Hg4SSe3 in R3m by Stillinger-Weber (force field) (remark: without LO-TO splitting) => highest Γ-point phonon frequency 335 1/cm
hexagonal MoP, biaxially strained by +1% in the (112̄0) plane by HSE06 (remark: without LO-TO splitting) => highest Γ-point phonon frequency 415 1/cm; vs expt.: unstrained MoP (P-6m2): highest zone-centre phonon = 409 cm⁻¹ (single crystal, Raman at room temperature)
intermetallic VPt in P4/mmm, biaxially strained by -1% in the (001) plane by PBEsol (remark: without LO-TO splitting) => highest Γ-point phonon frequency 233 1/cm
intermetallic InSn in P4/mmm by PBEsol (remark: without LO-TO splitting) => highest Γ-point phonon frequency 95 1/cm
InGa₃NSb₃ in Cm by PBEsol (remark: without LO-TO splitting) => highest Γ-point phonon frequency 610 1/cm
lithium barium phosphide Li₄BaP₂ in R3̄m by PET-OMAD-S (machine-learned potential) (remark: without LO-TO splitting) => highest Γ-point phonon frequency 427 1/cm
intermetallic TiRuCuSn in I4̄m2 by PET-OMAD-S (machine-learned potential) (remark: without LO-TO splitting) => highest Γ-point phonon frequency 249 1/cm
Hg₂Cd₃S₄Se in R3m, biaxially strained by +2% in the (0001) plane by r2SCAN (remark: without LO-TO splitting) => highest Γ-point phonon frequency 282 1/cm